DFT results

According to r2SCAN, TiSi$_3$C$_4$ (space group R3m) has an average volume per atom of 11.0 Å3/atom.
According to optB88-vdW, In$_2$Ga$_2$P$_3$Sb (space group Cmm2) has an average volume per atom of 26.1 Å3/atom.
According to r2SCAN, HgIn$_2$PbBr$_4$ (space group C2/m) has an average volume per atom of 33.5 Å3/atom.
Measurements on unstrained ScCuO2 (P63/mmc) find a volume of 12.77 Å³/atom (50 K, diffraction). At the PBEsol level, 2H-ScCuO$_2$ (-2% axial strain in the [1$\bar{1}$00] direction) shows an average volume per atom of 12.4 Å3/atom.
At the r2SCAN-L level, Sc3AlO (space group Pm-3m) shows an average volume per atom of 16.6 Å3/atom.
Measurements on unstrained TiRu (Pm-3m) find a volume of 14.42 Å³/atom (diffraction). At the LDA level, CsCl-type TiRu (-4.5% axial strain in the [111] direction) shows an average volume per atom of 13.6 Å3/atom.
At the HSE06 level, ScNb$_2$Mn$_3$ (space group P4/mmm) (at 4 GPa) (remark: doubtful: the cells may be in different spin or electronic states, so their differences needn't come from the stated change) shows an average volume per atom of 17.6 Å3/atom.
When unstrained Cu3N (Pm-3m) is measured, the volume is 13.87 Å³/atom (diffraction). At the HSE06 level, Cu3N (space group Pm-3m) (+1.6% biaxial strain in the (110) plane) shows an average volume per atom of 14.1 Å3/atom.
According to PBEsol, Al$_2$Se$_5$ (space group I4/m) has an average volume per atom of 23.6 Å3/atom.
At the r2SCAN level, Zr$_6$Ga$_2$P (space group P$\bar{6}$2m) shows an average volume per atom of 20.0 Å3/atom.
As measured, PdCu3 (Pm-3m) has a volume of 12.56 Å³/atom (diffraction). At the LDA level, L12 PdCu$_3$ (space group Pm$\bar{3}$m) shows an average volume per atom of 11.8 Å3/atom.
When MgTiO3 (R-3) is measured, the volume is 10.25 Å³/atom (diffraction). At the PBEsol level, geikielite (MgTiO$_3$) shows an average volume per atom of 10.2 Å3/atom.